Calculated properties

With PBEsol, we obtain for PtAl$_{4}$ (space group Ccce, No. 68) a lowest zone-center optical phonon frequency (negative if imaginary) of -47.66 cm^-1.

Calculations on InAlSb2 (space group P3m1) (on the lattice of InGaSb2) with PET-OMat-S (machine-learned potential) yield a lowest zone-center optical phonon frequency (negative if imaginary) of 37.04 cm^-1.

With PET-OMat-S (machine-learned potential), we obtain for W$_{6}$Mo (space group Fmmm, No. 69) a lowest zone-center optical phonon frequency (negative if imaginary) of 56.33 cm^-1.

Calculations on Sn$_{2}$PtS$_{5}$Se (space group P3m1, No. 156) with PET-OMat-S+D3(BJ) (machine-learned potential) yield a lowest zone-center optical phonon frequency (negative if imaginary) of 26.88 cm^-1.

With SevenNet-0 (machine-learned potential), we obtain for AgAl (space group P$\bar{6}$m2, No. 187) (+0.8% uniaxial strain parallel to [0001]) a lowest zone-center optical phonon frequency (negative if imaginary) of 107.7 cm^-1.

Calculations on Sn$_{7}$C (space group P$\bar{4}$3m, No. 215) ((001)-plane biaxial strain: -4.5%) with GFN1-xTB (tight binding) yield a lowest zone-center optical phonon frequency (negative if imaginary) of -73.69 cm^-1.

Calculations on Ta$_{2}$Nb$_{3}$C$_{2}$N$_{3}$ (space group Amm2, No. 38) with PET-MAD-S 1.6 (machine-learned potential) yield a lowest zone-center optical phonon frequency (negative if imaginary) of 77.18 cm^-1.

With PBEsol, we obtain for WMoO6 (space group P4cc) (-1.5% biaxial strain in the (100) plane, other dimensions held) a lowest zone-center optical phonon frequency (negative if imaginary) of -185.1 cm^-1.

Calculations on Zr$_{6}$CoZn (space group Pm$\bar{3}$, No. 200) with SevenNet-0 (machine-learned potential) yield a lowest zone-center optical phonon frequency (negative if imaginary) of -92.17 cm^-1.

With LDA, we obtain for C15 Au$_{2}$Pb ((110)-plane biaxial strain: +2.4%) a lowest zone-center optical phonon frequency (negative if imaginary) of -30.50 cm^-1.

Calculations on VNbO$_{4}$ (space group P$\bar{4}$m2, No. 115) with MACE-MPA-0 (machine-learned potential) yield a lowest zone-center optical phonon frequency (negative if imaginary) of 72.19 cm^-1.

With r2SCAN+rVV10, we obtain for Ti2CSe2 (space group I4/mmm) (on the lattice of Ti2CS2) a lowest zone-center optical phonon frequency (negative if imaginary) of 153.2 cm^-1.

With PBE+D3(BJ), we obtain for CdPTe$_{3}$ (space group C2/m, No. 12) a lowest zone-center optical phonon frequency (negative if imaginary) of -33.97 cm^-1.

With PBE, we obtain for cubic HfO2 (space group Fm-3m) a lowest zone-center optical phonon frequency (negative if imaginary) of 224.9 cm^-1.

Calculations on cadmium silicon phosphide (space group I$\bar{4}$2d, No. 122) (in the unit cell of CdSiAs$_{2}$) with r²SCAN yield a lowest zone-center optical phonon frequency (negative if imaginary) of 71.02 cm^-1.

Calculations on wurtzite aluminium phosphide (+3% uniaxial deformation along [11$\bar{2}$0], cell otherwise fixed) with PBEsol yield a lowest zone-center optical phonon frequency (negative if imaginary) of 101.6 cm^-1 and a ⟨ε$_{∞}$⟩ of 8.440. Experimentally, unstrained AlP (sphalerite, F-43m) has an electronic permittivity of 7.5 (derived from refractive index measurements).

Calculations on LaZnPO (space group P4/nmm, No. 129) ((100)-plane biaxial strain: -0.5%) with PET-OMAD-S (machine-learned potential) yield a lowest zone-center optical phonon frequency (negative if imaginary) of 45.59 cm^-1.

Calculations on InGaSb2 (space group P3m1) (-3% uniaxial strain along [11-20]) with PBEsol yield a lowest zone-center optical phonon frequency (negative if imaginary) of 26.58 cm^-1.

With SevenNet-l3i5 (machine-learned potential), we obtain for Li$_{2}$Pd$_{3}$TeO$_{8}$ (space group R$\bar{3}$m, No. 166) a lowest zone-center optical phonon frequency (negative if imaginary) of -226.2 cm^-1.

Calculations on inverse perovskite Sc$_{3}$InC with PBE yield a lowest zone-center optical phonon frequency (negative if imaginary) of 136.6 cm^-1.

With PBEsol, we obtain for GaAl2P2As (space group Imm2) (+4.5% shear strain between [001] and [100]) a lowest zone-center optical phonon frequency (negative if imaginary) of 96.84 cm^-1.

With MACE-MPA-0 (machine-learned potential), we obtain for SiGe (space group Cm, No. 8) (under an applied pressure of 0.5 GPa) a lowest zone-center optical phonon frequency (negative if imaginary) of 99.96 cm^-1.

Calculations on In$_{2}$TeSe (space group R3m, No. 160) with PBE+D3 yield a lowest zone-center optical phonon frequency (negative if imaginary) of 34.89 cm^-1.

With LDA, we obtain for Hg2Zn2S3Se (space group P3m1) a lowest zone-center optical phonon frequency (negative if imaginary) of 23.88 cm^-1.

With PET-OMat-S (machine-learned potential), we obtain for HfCo$_{2}$ (space group Fd$\bar{3}$m, No. 227) a lowest zone-center optical phonon frequency (negative if imaginary) of 114.5 cm^-1.

With PET-OMat-S (machine-learned potential), we obtain for MgAl (space group R-3m) a lowest zone-center optical phonon frequency (negative if imaginary) of 143.5 cm^-1.

With PBEsol, we obtain for GaBPAs (space group R3m, No. 160) a lowest zone-center optical phonon frequency (negative if imaginary) of 106.4 cm^-1.

With PBE, we obtain for SrB$_{2}$SnO$_{6}$ (space group R$\bar{3}$, No. 148) (in the unit cell of CaB$_{2}$SnO$_{6}$) a lowest zone-center optical phonon frequency (negative if imaginary) of 118.5 cm^-1, a ⟨ε$_{∞}$⟩ of 3.220, a n$_{avg}$ (long-wavelength limit, mean over directions) of 1.794 and a birefringence n$_{∥}$ − n$_{⊥}$ relative to the optic axis of -0.137.

With PBEsol, we obtain for delafossite CuAlO2 (space group R-3m) a lowest zone-center optical phonon frequency (negative if imaginary) of 152.2 cm^-1, a ⟨ε$_{∞}$⟩ of 5.653, a n$_{avg}$ (long-wavelength limit, mean over directions) of 2.378 and a birefringence n$_{∥}$ − n$_{⊥}$ relative to the optic axis of -0.348. As measured, it has an electronic permittivity of 3.6 (single crystal, along c, refractive index from interference fringes).

With rVV10, we obtain for Mo$_{2}$S$_{2}$SeTe (space group P3m1, No. 156) ((0001)-plane biaxial strain: -0.5%) a lowest zone-center optical phonon frequency (negative if imaginary) of 24.98 cm^-1.

Calculations on beta-silver(I) iodide with r²SCAN yield a lowest zone-center optical phonon frequency (negative if imaginary) of 17.67 cm^-1.

Calculations on HfZrGe$_{2}$O$_{8}$ (space group I$\bar{4}$m2, No. 119) with PBE yield a lowest zone-center optical phonon frequency (negative if imaginary) of 112.3 cm^-1.